Simulation summary

formula & space group & system & theory & V/N [Å3/atom] & measured \\
\hline
Y$_2$GaSi$_2$ & C2/m & - & r2SCAN+D3(BJ) & 20 & - \\
Cu$_2$ZnCl$_4$ & P-42m & - & OFR2 & 21 & - \\
CsRbNa$_2$Cd$_2$O$_4$ & Cm & - & r2SCAN & 19 & - \\
tetragonal KN$_3$ & I4/mcm & -2% uniaxial strain parallel to [100] & r2SCAN+D3(BJ) & 16 & unstrained KN3 (I4/mcm): volume 16.62 Å³/atom (diffraction) \\
Au$_4$Ag$_2$ZnCd & I4/mmm & +2% uniaxial strain parallel to [110] & PBEsol & 17 & - \\
BaNiSn3 & I4mm & -2% biaxial strain in the (001) plane & SG4 & 24 & - \\
ordered PtSi$_{0.75}$Ge$_{1.25}$ & P-43m & - & HSE06 & 17 & - \\
Al$_2$B$_3$As$_3$Sb$_2$ & Imm2 & - & PBEsol & 19 & - \\
BeSiSb$_2$ & I-42d & - & PBEsol & 24 & - \\
tellurobismuthite (Bi$_2$Te$_3$) & - & -2.4% uniaxial strain parallel to [1-100] & HSE06+D3 & 34 & unstrained Bi2Te3 (R-3m): volume 33.95 Å³/atom (diffraction) \\
HfN & P-62m & - & HSE06 & 13 & HfN (Fm-3m): volume 11.53 Å³/atom (diffraction) \\
Fe$_2$Ni$_3$ & I4/mmm & - & EAM (force field) & 11 & - \\
ordered GaAs$_{0.8}$Sb$_{0.2}$ & R3m & under an applied pressure of 3 GPa & HSE06 & 23 & - \\
TeICl & P1 & - & LDA & 33 & - \\
ZrSn$_2$S$_4$Se$_2$ & P3m1 & under an applied pressure of 1 GPa & PET-OMat-S+D3(BJ) (machine-learned potential) & 23 & - \\
GaPOTeSe$_2$ & P1 & - & r2SCAN & 26 & - \\
CsNa$_2$Bi & Pmmn & under an applied pressure of 1.5 GPa & PET-OMAD-S (machine-learned potential) & 31 & - \\
LaLuNb$_2$O$_8$ & Cm & - & PBEsol & 13 & - \\
Rb$_2$CrF$_5$ & P4/mmm & +4.5% biaxial strain parallel to (001) & HSE06 & 21 & unstrained Rb2CrF5 (Pnma): volume 16.11 Å³/atom (diffraction) \\
LaScIn$_2$N$_4$ & C2/m & - & PET-OMat-S+D3(BJ) (machine-learned potential) & 14 & - \\
Mg3Sb2 & P-3m1 & +1.5% uniaxial strain along [0001] & r2SCAN & 26 & unstrained Mg3Sb2 (P-3m1): volume 26.18 Å³/atom (diffraction) \\
SrCuYS$_3$ & Cmcm & - & MACE-MPA-0 (machine-learned potential) & 22 & - \\
PtNiSi & P3m1 & - & r2SCAN+SOC & 13 & - \\
MoAl & P4/mmm & - & AM05 & 15 & - \\
Ba2SrCa & Cmm2 & - & r2SCAN+SOC & 57 & - \\
CoNi$_3$Si$_8$ & Pm-3m & -0.75% uniaxial strain parallel to [110] & BEEF-vdW & 13 & - \\
Y$_3$AlN$_4$ & R3m & - & WC & 16 & - \\
BaSr$_3$Mg$_2$Sb$_2$As$_2$ & Cm & - & MACE-MPA-0 (machine-learned potential) & 33 & - \\
Mo$_3$S$_3$Se$_2$Te & P3m1 & +1.6% uniaxial strain parallel to [1-100] & BEEF-vdW & 22 & - \\
YZnGa & P63mc & - & PET-OMAD-S (machine-learned potential) & 19 & - \\
CaO$_3$ & Aea2 & - & SevenNet-0 (machine-learned potential) & 13 & - \\
2H-NbS$_2$ & - & - & LDA & 18 & - \\